Rb3AgCl4 [Pm-3m]
functional: LDA
bulk modulus B0: 28 GPa

SiGe [No. 187], under biaxial strain of -1.2% in the (10-10) plane
functional: GW (G₀W₀@PBE)
calculated Eg^dir: 0.993 eV

TiTaN2 [P-6m2]
functional: GGA-PBEsol
atomic volume: 9.9 Å3/atom

HfZrCN [No. 156]
functional: GGA-PBEsol
lowest zone-centre optic mode frequency (negative when imaginary): 163.9 cm⁻¹
basal-plane resistivity due to electron-phonon scattering at 300 K: 35.04 uOhm cm
e-ph resistivity at 300 K (I ∥ c): 17.85 uOhm cm
electron-phonon coupling strength λ: 0.513
electron mean free path at 300 K: 5.972 nm

fluorite-type AuIn2, uniaxial [110] strain of +2%
functional: GGA-PBEsol
DOS within ~0.2 eV of EF: 0.349 states/eV per atom
average band velocity magnitude at EF: 11.33 10⁵ m/s
intraband plasma frequency ωp (isotropic average): 7.337 eV
direction-averaged ρλ: 11.27 10⁻¹⁶ Ω m²
elastic strain energy: 1.912 meV per atom
uniaxial stress (+ tensile, − compressive): 1.361 GPa

InAl3Sb4 [R3m]
functional: GGA-PBEsol
transverse sound velocity vt of the polycrystalline aggregate: 2.390 km s⁻¹
Debye temperature from elastic constants: 253.4 K

RbN3 [No. 123], at 12 GPa
functional: LDA
remark: doubtful
hole effective mass (harmonic mean over directions): 1.472 mₑ

YGaN2 [No. 115], under biaxial strain of -3% in the (001) plane
functional: GGA-PBEsol
strain along the (001) plane normal: 3.808 %

AlBN2 [No. 115], applied [001]–[100] shear of +3%
functional: HSE06@PBE
calculated Eg^dir: 4.501 eV

zincblende CdTe [No. 216], under biaxial strain of +1.5% in the (001) plane
functional: PET-OMAD-S (machine-learned potential)
elastic strain energy: 1.800 meV per atom
average in-plane stress (tensile positive): 0.581 GPa

AlB2-type YB2 [P6/mmm], +2% uniaxial strain along [11-20]
functional: LDA
atomic volume: 11.8 Å3/atom
measured: unstrained YB2 (P6/mmm): volume = 11.98 Å³/atom (diffraction)

NaCl-type ScAs
functional: GGA-PBEsol
remark: without LO-TO splitting
highest optical phonon frequency at Γ: 248 cm⁻¹

Na4H3I [No. 221]
functional: GGA-PBE
transverse sound velocity vt of the polycrystalline aggregate: 2.421 km s⁻¹
Debye temperature from elastic constants: 280.4 K

ZrTaC2 [P4/mmm], 1 + 1 superlattice
functional: r²SCAN
ρ × λ parallel to the c axis: 9.250 10⁻¹⁶ Ω m²

3R-CuGaO2, uniaxial [0001] strain of +1.2%
functional: HSEsol
calculated band gap Eg: 2.33 eV
measured: unstrained CuGaO2 (R-3m): band gap = 2.55 eV (powder, optical absorption)

fluorite-type LaH2 [Fm-3m], +3% biaxial strain in the (001) plane, other dimensions held
functional: r²SCAN
in-plane ρ0 × λ (⊥ c): 18.42 10⁻¹⁶ Ω m²
ρ × λ parallel to the c axis: 17.51 10⁻¹⁶ Ω m²
elastic strain energy: 11.57 meV per atom
average in-plane stress (tensile positive): 3.866 GPa

cubic K3Sb
functional: WC
remark: doubtful
hole effective mass (harmonic mean over directions): 0.442 mₑ

Y2ScInN4 [No. 166]
functional: PET-OMAD-S (machine-learned potential)
remark: without LO-TO splitting
highest optical phonon frequency at Γ: 591 cm⁻¹

antifluorite Li2S [Fm-3m]
functional: AM05
calculated band gap Eg: 3.33 eV

TiSiC2 [No. 115], under biaxial strain of -2.4% in the (110) plane
functional: LDA
atomic volume: 11.1 Å3/atom

K2S [No. 225], at 6 GPa
functional: GW (G₀W₀@PBE)
calculated band gap Eg: 4.68 eV

RuVN2 [No. 187]
functional: r²SCAN
formation energy: -0.22 eV atom⁻¹

rocksalt TiC, at 9 GPa
functional: GGA-PBEsol
electron-phonon coupling strength λ: 0.186
electron mean free path at 300 K: 25.46 nm

Mg3S2 [No. 155]
functional: GGA-PBEsol
atomic volume: 20.7 Å3/atom